DFT results

crystal & symmetry & case & functional & calculated VBM–CBM gap [eV] & observed \\
\hline
Sr4Bi2O & I4/mmm & on the lattice of Ca4Bi2O & hybrid DFT (HSE06) & 1.11 & - \\
CsInS2 & C2/c & - & DD-r2SCANH+SOC & 4.62 & - \\
NaIBr6 & R-3 & - & r2SCAN0+SOC & 3.10 & - \\
NO2 & Im-3 & at 2 GPa & TASK & 3.51 & - \\
PtS & P42/m & ε_biax = -0.75% in the (001) plane & hybrid DFT (HSE06) & 1.25 & unstrained PtS (tetragonal, B17, P42/mmc): optical gap = 0.8 eV (polycrystal) \\
half-Heusler TiCoSb & F-43m & -3% uniaxial strain along [110] & hybrid DFT (HSE06) & 1.25 & - \\
SmAg2In & I4/mmm & - & PBEsol+SOC & 0.00 & - \\
Ca3Ir2Au & P4/mmm & - & rMS-RPBEl & 0.00 & - \\
MgAs2O6 & P-31m & - & DD-r2SCANH & 7.10 & - \\
MgCaS2 & R-3m & - & hybrid DFT (HSE06) & 3.79 & - \\
BaTiF6 & Cmme & lattice fixed to that of BaZrF6 & hybrid DFT (HSE06) & 6.07 & - \\
Mg2TiSnO6 & R3 & - & DD-PBE0 & 5.62 & - \\
InGa2N2As & P3m1 & under biaxial strain of +3.6% in the (10-10) plane, other dimensions fixed & hybrid DFT (HSE06) & 0.00 & - \\
Rb2K2BeAsP & R3m & -3% uniaxial strain along [11-20], other dimensions held & mTASK & 3.87 & - \\
L12 Pt3In & Pm-3m & - & DFT (r2SCAN) & 0.00 & band gap = 0 eV (Cu3Au type, a metal, no gap) \\
ZrGe2O6 & P-31m & - & HISS+SOC & 6.27 & - \\
Hf2WNi & P4/mmm & on the lattice of Ti2WNi & HSEsol & 0.00 & - \\
Ag2Cu2TiTe4 & I-42m & - & r2SCAN+rVV10 & 1.14 & - \\
Sc3BiSbTe & C2/c & - & hybrid DFT (HSE06) & 0.00 & - \\
Y2RuNiZn & Imm2 & ε_biax = +1% in the (001) plane & hybrid DFT (HSE06) & 0.00 & - \\
BaSnF6 & Fm-3m & - & SCAN+rVV10 & 6.69 & - \\
InAlPSb & Pmm2 & lattice fixed to that of InGaPSb & hybrid DFT (HSE06) & 0.92 & - \\
Na2CdSiS3Te & Cm & - & DFT (r2SCAN) & 1.80 & - \\
monoclinic Ga2O3 & - & ε_biax = +2% in the (001) plane & r2SCAN+D3(BJ)-ATM & 2.72 & unstrained Ga2O3 (beta, monoclinic, C2/m): band gap = 4.6 eV (powder, 300 K, diffuse reflectance) \\